Al<sub>2</sub>BAs<sub>2</sub>Sb in Imm2 by GGA-PBEsol (remark: without LO-TO splitting) → top zone-centre optical mode 586 cm-1
CsCl-type potassium hydride by GGA-PBEsol (remark: without LO-TO splitting) → top zone-centre optical mode 424 cm-1
ordered ZnGa<sub>0.5</sub>Al<sub>0.5</sub> in C2/m, at a pressure of 4 GPa by HSE06 hybrid DFT (remark: without LO-TO splitting) → top zone-centre optical mode 272 cm-1
PtAu<sub>5</sub> in Cmmm by r2SCAN meta-GGA (remark: without LO-TO splitting) → top zone-centre optical mode 150 cm-1
Cr<sub>2</sub>GaB in P6<sub>3</sub>/mmc by GGA-PBEsol (remark: without LO-TO splitting) → top zone-centre optical mode 725 cm-1
TlGeSbBr<sub>6</sub> in P312 by GGA-PBEsol (remark: without LO-TO splitting) → top zone-centre optical mode 178 cm-1
CaZn<sub>2</sub>PI<sub>3</sub> in Pm by DFT-LDA (remark: without LO-TO splitting) → top zone-centre optical mode 390 cm-1
RbNa<sub>2</sub>As in Fm-3m by vdW-DF3-opt1 (remark: without LO-TO splitting) → top zone-centre optical mode 153 cm-1
BaPtPb3 in I4mm by HSE06 hybrid DFT (remark: without LO-TO splitting) → top zone-centre optical mode 130 cm-1
half-Heusler HfPtGe in F-43m by PET-OMAD-S (machine-learned potential) (remark: without LO-TO splitting) → top zone-centre optical mode 181 cm-1
Cs<sub>2</sub>SeF<sub>2</sub>Cl<sub>4</sub> in I4/mmm by PET-MAD-S 1.6 (machine-learned potential) (remark: without LO-TO splitting) → top zone-centre optical mode 433 cm-1
YPdZn<sub>4</sub> in R3m by SevenNet-l3i5 (machine-learned potential) (remark: without LO-TO splitting) → top zone-centre optical mode 260 cm-1
TaNbFe in Imma by PET-OMat-S (machine-learned potential) (remark: without LO-TO splitting) → top zone-centre optical mode 347 cm-1
KMgCuSe<sub>2</sub> in P2/c by r2SCAN meta-GGA (remark: without LO-TO splitting) → top zone-centre optical mode 329 cm-1
InSe (indium(II) selenide) in C2/m by HSE06+D3 (remark: without LO-TO splitting) → top zone-centre optical mode 228 cm-1; vs measured: InSe (gamma (layered), R3m): highest zone-centre phonon = 227 cm⁻¹ (Raman)
MnMgC2O6 in R-3 by HISS (remark: without LO-TO splitting) → top zone-centre optical mode 1531 cm-1
RbNa<sub>2</sub>P in R-3m by BEEF-vdW (remark: without LO-TO splitting) → top zone-centre optical mode 214 cm-1
CsBr (caesium bromide) in P6<sub>3</sub>/mmc by PET-OMat-S (machine-learned potential) (remark: without LO-TO splitting) → top zone-centre optical mode 83 cm-1; vs measured: CsBr (Pm-3m): highest zone-centre phonon = 76.39 cm⁻¹ (measured phonon dispersion)
LiSi<sub>2</sub>P<sub>3</sub> in Imm2 by r2SCAN meta-GGA (remark: without LO-TO splitting) → top zone-centre optical mode 526 cm-1
Na<sub>2</sub>CdGeTe<sub>2</sub>Se<sub>2</sub> in C2, keeping the Ag<sub>2</sub>CdGeTe<sub>2</sub>Se<sub>2</sub> lattice by r2SCAN meta-GGA (remark: without LO-TO splitting) → top zone-centre optical mode 288 cm-1
ScBiO<sub>4</sub> in Cmmm by r2SCAN meta-GGA (remark: without LO-TO splitting) → top zone-centre optical mode 688 cm-1
γ-gallium(II) selenide in R3m, sheared by +1.5% between the [11-20] and [1-100] axes by r2SCAN+D3(BJ) (remark: without LO-TO splitting) → top zone-centre optical mode 310 cm-1; vs measured: unstrained GaSe (γ, R3m): highest zone-centre phonon = 307.4 cm⁻¹ (single crystal, 298 K, A1 mode, Raman scattering)
ScInS<sub>2</sub> in P6<sub>3</sub>/mmc by HSE06 hybrid DFT (remark: without LO-TO splitting) → top zone-centre optical mode 377 cm-1
TlPbGaF<sub>6</sub> in P3 by r2SCAN meta-GGA (remark: without LO-TO splitting) → top zone-centre optical mode 524 cm-1
Mg2CdZn2Se5 in R3m by HSE06 hybrid DFT (remark: without LO-TO splitting) → top zone-centre optical mode 326 cm-1
Cu<sub>2</sub>Al in C2/m, keeping the Ag<sub>2</sub>Al lattice by GGA-PBEsol (remark: without LO-TO splitting) → top zone-centre optical mode 167 cm-1
Cd4Zn3S5Te2 in R3m, +1% biaxial strain in the (0001) plane, other dimensions held by GGA-PBEsol (remark: without LO-TO splitting) → top zone-centre optical mode 315 cm-1
TaV<sub>2</sub>S<sub>6</sub> in R-3 by rVV10 (remark: without LO-TO splitting) → top zone-centre optical mode 360 cm-1
Sr<sub>2</sub>ZnI<sub>6</sub> in C2/m by rVV10 (remark: without LO-TO splitting) → top zone-centre optical mode 223 cm-1
Mg<sub>3</sub>PtAl<sub>3</sub>Si<sub>2</sub> in P-62m by PET-OMat-S (machine-learned potential) (remark: without LO-TO splitting) → top zone-centre optical mode 338 cm-1
Nb<sub>3</sub>CrC<sub>4</sub> in Pm-3m, (001) in-plane biaxial strain of +2%, no out-of-plane cell relaxation by PET-OMat-S (machine-learned potential) (remark: without LO-TO splitting) → top zone-centre optical mode 549 cm-1
ordered In<sub>0.25</sub>Ga<sub>0.75</sub>P<sub>0.75</sub>Sb<sub>0.25</sub> in P3m1 by PET-OMat-S (machine-learned potential) (remark: without LO-TO splitting) → top zone-centre optical mode 349 cm-1